Computed values

| formula | space group | case | theory | remark | result | experiment |
|---|---|---|---|---|---|---|
| PbFBr | P4/nmm | - | DFT (LDA) | doubtful: it includes the strain energy of another functional's geometry | energy relative to the Cmcm structure -83.89 meV/atom | - |
| Mg3Y3RhCuZn | P-62c | +3.38% shear strain between [1-100] and [11-20] | PET-MAD-S 1.6 (machine-learned potential) | - | energy relative to the unstrained cell 2.072 meV/atom; shear stress 0.898 GPa | - |
| Cu3IrCd8 | Pm-3m | - | hybrid DFT (HSE06) | - | volume 21.0 Å³/atom | - |
| Ir7RhNi2 | P3m1 | -3% uniaxial strain along [0001] | hybrid DFT (HSE06) | - | theoretical band gap 0.00 eV | - |
| CdGa2O4 | P-42m | - | optB88-vdW | - | theoretical band gap 1.44 eV | CdGa2O4 (Fd-3m): band gap 3.5 eV (powder, diffuse reflectance) |
| Fe3Mn2PdNi6 | Pmm2 | - | hybrid DFT (HSE06) | doubtful: the cell isn't fully relaxed | theoretical band gap 0.00 eV | - |
| Au6CuAl2 | C2/m | - | DFT (r2SCAN) | - | longest distance from Al to its first shell of neighbours 3.204 Å | - |
| CaBaP2Te3Se3 | P1 | - | HSE06+D3 | - | theoretical band gap 2.04 eV | - |
| MgHgZn3S5 | Imm2 | - | DFT (PBEsol) | - | volume 21.0 Å³/atom | - |
| BaCdAg2Te2F2 | P4mm | - | DFT (r2SCAN) | - | theoretical band gap 0.00 eV | - |
| Sb2S2Te | I4/mmm | - | WC | - | density of states within about 0.2 eV of the Fermi level 0.325 states/eV per atom | - |
| HgTa2O6 | P4_2/mnm | -3% biaxial strain in the (001) plane | SevenNet-l3i5 (machine-learned potential) | - | volume 12.8 Å³/atom | - |
| Y3PdZn2 | P4/mmm | -2.4% uniaxial strain along [001] | PET-OMat-S (machine-learned potential) | - | energy relative to the unstrained cell 2.931 meV/atom; uniaxial stress, positive in tension -1.771 GPa | - |
| SrAgTeBr | P4/nmm | on the lattice of SrAgTeCl | r2SCAN0 | - | theoretical band gap 3.31 eV | - |
| CsBaHgBi | F-43m | - | WC | - | volume 39.3 Å³/atom | - |
| C18H12Br4 | P-1 | +1.2% biaxial strain in the (001) plane | HSE06+D3 | - | lattice constant a 7.420 Å; lattice constant b 7.626 Å; lattice constant c 8.971 Å; density 1.998 g/cm³; mean distance to the nearest neighbour 1.232 Å; shortest distance from H to its first shell of neighbours 1.080 Å | - |